First-principles data

Compound; Space group; Case; Functional; Remark; Result; experiment
monoclinic manganese selenide; No. 12; Se_Mn^0 defect, under +2% of biaxial strain in the (11-20) plane, 36-atom cell; PBEsol; doubtful; net spin moment of the cell 3 μB; -
cubic CuAlCr4S8; No. 216; -; HSE06; -; "calculated widest gap near the Fermi level 1.556 eV; calculated gap between filled and empty levels 1.556 eV; largest spin moment on one atom 3.120 μB"; ordered moment 2.2 μB (for Cr, 2 K, powder neutron diffraction)
orthorhombic ordered Ta0.5Nb0.5Bi(010) surface; No. 44; 7.8 Å film; HSE06; doubtful: the step to a band edge, which was taken from another method's bands, may not hold here; calculated band gap 0.0 eV; -
cubic Ga4P3N; No. 215; P_Ga^0 defect, 32-atom cell; PBE; -; largest shift of a host atom 0.461 Å; -
ZnPS3; C2/m; sheet, 2 layers; r2SCAN+D3(BJ); -; mean electron mass 0.28 electron masses; -
rhombohedral ordered InAs0.5Sb0.5; No. 160; In_As^0 defect (site 1 of 2), 32-atom cell; PBE; -; "net spin moment of the cell 0.000 μB; largest spin moment on one atom 0.000 μB"; -
orthorhombic NiPdGe2; No. 31; -; PET-OMat-S (machine-learned potential); -; volume 15 Å³ per atom; -
rutile titanium dioxide(110) surface; -; 9.7 Å film; Buckingham (force field); -; surface energy 1.8 J/m²; TiO2 (rutile, P42/mnm): mean surface energy 2.2 J/m² (anhydrous surface)